1. SnGe (P63mc, #186): DFT (LDA) average DOS within approximately ±0.2 eV of the Fermi level 0.043 states/eV per atom
2. orthorhombic LuGaO3: DFT (r2SCAN) ΔE relative to C2/m -130.5 meV/atom
3. BBr3 (P63/m, #176), at 8 GPa: HSE06+D3 lattice parameter a 5.843 Å, lattice constant c 5.899 Å, crystal density 4.771 g/cm^3, mean NN distance 1.871 Å, first-shell ⟨d⟩ at the Br site 1.871 Å; vs experiment: BBr3 (hexagonal, P63/m) at ambient pressure: density 3.41 g/cm³ (calculated from crystal structure)
4. YCoIr4 (Cmmm, #65), at 5 GPa: PET-OMat-S (machine-learned potential) volume 16 A^3/atom
5. BaZnPb2 (I4/mmm, #139): vdW-DF2 average DOS within approximately ±0.2 eV of the Fermi level 0.516 states/eV per atom
6. C4H6Cl10Si4 (P-1): rVV10 volume 18 A^3/atom; vs experiment: volume 18.94 Å³/atom (293 K, diffraction)
7. CS2 (P42/mnm, #136), +1.5% biaxial strain in the (001) plane: vdW-DF min. optical phonon freq. at Γ (imag. as negative) 64.27 1/cm
8. CoFeAl (I4mm, #107): DFT (r2SCAN) (remark: doubtful: it includes the strain energy of another functional's geometry) formation energy -0.3 eV atom⁻¹
9. VPt4Se10 (C2/m): MACE-MPA-0 (machine-learned potential) (remark: doubtful: it includes the strain energy of another functional's geometry) formation energy -0.4 eV atom⁻¹
10. In2SnSe3 (P21/m, #11): vdW-DF2 (remark: doubtful: it includes the strain energy of another functional's geometry) formation energy -0.4 eV atom⁻¹
11. Na2BeGeSb2 (P3m1): PET-OMAD-S (machine-learned potential) modulus of rigidity (Hill average) 17.54 GPa, E_Hill 44.44 GPa, elastic tensor component C11 85.85 GPa, elastic tensor component C12 20.64 GPa, elastic tensor component C13 14.06 GPa, elastic tensor component C33 38.90 GPa
12. Re4S5Se2Te (P3m1, #156): r2SCAN+rVV10 average DOS within approximately ±0.4 eV of the Fermi level 0.763 states/eV per atom